Simulation summary

We ran r²SCAN+rVV10 on calcite-type GaBO3 [R-3c] and found that its computed direct band gap is 5.10 eV. We ran r²SCANh on TlCl [Pm-3m] and found that its computed direct band gap is 3.02 eV. In the lab, TlCl (Pm-3m) shows a smallest direct gap of 3.41 eV (CsCl structure, 4.2 K, X6+ to X6-). When spinel CdS4Yb2 is calculated with r²SCANh, the computed direct band gap is 1.19 eV. In the lab, CdS4Yb2 (Fd-3m) shows a band gap of 2.4 eV (powder, 300 K, optical). When ZnSb2O6 (zinc antimonate) [P42/mnm] is calculated with optB86b-vdW, the computed direct band gap is 0.72 eV. In experiments on it, the band gap is 3.31 eV (single crystal, 295 K, UV-vis absorption edge).